Calculated properties

orthorhombic PdCaCsF6 (space group Imma, no. 74) by r²SCAN -> splitting between the top valence band and the next same-spin band 0.84 eV
orthorhombic CoZrHf2 (space group Pnma, no. 62) by r²SCAN -> electron occupation of the 5d subshell per hafnium atom 3.0, Hf 5d-band center vs. EF (occupied states) -1.85 eV, electron occupation of the 4d subshell per zirconium atom 3.1, Zr 4d-band center vs. EF (occupied states) -1.75 eV, electron occupation of the 3d subshell per cobalt atom 7.9, Co 3d-band center vs. EF (occupied states) -2.14 eV
orthorhombic Ru6NbTi5 (space group Immm, no. 71) by r²SCAN -> lightness (L*) 81, redness (a*) 1, CIELAB b* (+ yellow, − blue) -4, C* value in CIELAB color space 4
monoclinic TiSiTe6 (space group C2/m, no. 12) by r2SCAN+rVV10 -> theoretical smallest direct band-gap energy Eg,dir 0.54 eV, theoretical fundamental gap including spin–orbit effects 0.33 eV
trigonal Al2Mg2Se5 (space group P-3m1, no. 164) by r2SCAN+rVV10 shifted to the HSE06 gap -> theoretical energy difference ΔE (absorption onset minus band gap) 0.89 eV, photon energy at which the direct absorption coefficient reaches 10 μm⁻¹ 4.13 eV, α at 589 nm (direct transitions only) 0.00 per μm, maximum theoretical PV efficiency for a 0.5-micrometer-thick absorber (direct absorption only) 7.9 %
trigonal Zn2CaAs2 (space group P-3m1, no. 164) by GW (G₀W₀@r2SCAN) -> theoretical E_gap 1.46 eV
monoclinic ZnCuF4 (space group C2/c, no. 15) by r2SCAN+U -> mean Bader basin volume V_Bader of Cu 9.7 Å³, mean Bader basin volume V_Bader of Zn 8.8 Å³, mean Bader basin volume V_Bader of F 12.4 Å³
orthorhombic CoNiF4 (space group Cmmm, no. 65) by r2SCAN+U -> single-crystal elastic constant C11 228 GPa, single-crystal elastic constant C12 28.8 GPa, single-crystal elastic constant C13 102 GPa, single-crystal elastic constant C22 217 GPa, single-crystal elastic constant C23 88.5 GPa, single-crystal elastic constant C33 212 GPa
perovskite OsNaO3 by r²SCAN -> maximum local spin magnetic moment μ_spin within a sphere 1.04 Bohr magnetons, average spin splitting within 1 eV below the valence band maximum 0.030 eV, avg. spin splitting (CBM to CBM + 1 eV) 0.016 eV, stabilization energy of the best altermagnetic state over the best competing magnetic state 52 meV per magnetic atom; vs measured: ordered moment 1 μB (for Os, by neutrons and x-rays)
orthorhombic CuYbPbSe3 (space group Pnma, no. 62) by r²SCAN -> heat of formation -1.07 eV/atom
monoclinic MnSb4Se7 (space group Cm, no. 8) by r2SCAN+rVV10 -> distance to the convex hull 21 meV atom⁻¹, E_coh 3.17 eV/atom, ρ 5.63 g/cm3, E_form (SOC) -0.368 eV/atom
tetragonal Pd3Mg (space group I4/mmm, no. 139) by r²SCAN -> heat of formation -0.46 eV/atom
monoclinic NpRbN2 (space group C2/m, no. 12) by r²SCAN -> hole eff. mass (a direction) 2.1 m₀, b-axis hole mass mh,b 3.5 m₀
tetragonal ScCa3Se4 (space group P4/mmm, no. 123) by r²SCAN -> lightness (L*) 42, redness (a*) -3, CIELAB b* (+ yellow, − blue) -13, C* value in CIELAB color space 13
TiP2S6 (space group R3) by r2SCAN+rVV10 -> V/N 22.1 A^3/atom; vs measured: TiP2S6 (Fdd2): volume 24.13 Å³/atom (diffraction)
tetragonal NbTa2O6 (space group P4_2/mnm, no. 136) by r²SCAN -> Vzz at the Ta nucleus 9.93 ×10²¹ V/m², EFG asymmetry parameter η at the Ta site 0.44, absolute value of the nuclear quadrupole coupling constant of tantalum 761 MHz, highest Ta NQR frequency 160 MHz, Vzz at the Nb nucleus 11.2 ×10²¹ V/m², EFG asymmetry parameter η at the Nb site 0.76
tetragonal CoMgSc (space group I4mm, no. 107) by r²SCAN -> V/N 18.0 A^3/atom
orthorhombic BiAu4Ag8 (space group Pmm2, no. 25) by r²SCAN -> resistivity–mean free path product along the worst axis 23.3 ×10⁻¹⁶ Ω m²
tetragonal Co7Fe (space group P4/mmm, no. 123) by r²SCAN -> heat of formation -0.01 eV/atom
rhombohedral titanium(IV) sulfate (Ti(SO4)2) (space group R3, no. 146) by r²SCAN -> ratio of bulk to shear moduli (K/G) 1.83, P-wave velocity VP 5.50 km s⁻¹, shear wave velocity 3.09 km s⁻¹, Debye sound velocity vD 3.44 km s⁻¹, θ_Debye 431 K, κph,min 1.1 W m⁻¹ K⁻¹
vacancy-ordered double perovskite CrCs2I6 by r2SCAN+U+rVV10 -> average net Bader charge per Cs atom 0.82 e, average net Bader charge per Cr atom 1.26 e, average net Bader charge per I atom -0.48 e
monoclinic Mo2KO2Cl7 (space group C2/c, no. 15) by r2SCAN+U+rVV10 -> valence-band hole effective mass at an angle of 7° to the reciprocal axis c* 6.7 m₀, b-axis hole mass mh,b 14 m₀, hole eff. mass (7° from a) 23 m₀
Rb3LaCe2Te6 (space group C2/m) by r2SCAN+rVV10 -> maximum local spin magnetic moment μ_spin within a sphere 1.05 Bohr magnetons
LaY4Al (space group P4/mmm) by r²SCAN -> electronic DOS at the Fermi energy 0.69 per eV per atom
orthorhombic ZnRa2P2 (space group Ibam, no. 72) by r2SCAN+rVV10 -> mean Bader basin volume V_Bader of Ra 33.1 Å³, mean Bader basin volume V_Bader of Zn 13.7 Å³, mean Bader basin volume V_Bader of P 35.6 Å³
trigonal InNaF4 (space group P3_1, no. 144) by r²SCAN -> average net Bader charge per Na atom 0.92 e, average net Bader charge per In atom 2.22 e, average net Bader charge per F atom -0.78 e
orthorhombic AlZr2Si2 (space group Immm, no. 71) by r²SCAN -> average net Bader charge per Zr atom 1.35 e, average net Bader charge per Al atom 1.16 e, average net Bader charge per Si atom -1.93 e
CsPuSnCl6 (space group C2) by r2SCAN+rVV10 -> Pu magnetic moment 4.70 Bohr magnetons
TiNiC (space group P-62m) by r²SCAN -> V/N 9.6 A^3/atom
layered lithium niobite by GW (G₀W₀@r2SCAN) -> theoretical smallest direct band-gap energy Eg,dir 2.44 eV, renormalisation factor Z at the valence-band maximum 0.76, Z_CBM 0.76, theoretical fundamental gap including spin–orbit effects 2.39 eV, theoretical smallest direct gap including spin–orbit coupling (SOC) 2.39 eV
Sc2CoIr3Si4 (space group P-4m2) by r²SCAN -> electronic DOS at the Fermi energy 0.57 per eV per atom
triclinic TiGa2InBr6 (space group P-1, no. 2) by HSE06 -> maximum magnitude of the atomic-sphere moment μ(Ti) 0.86 Bohr magnetons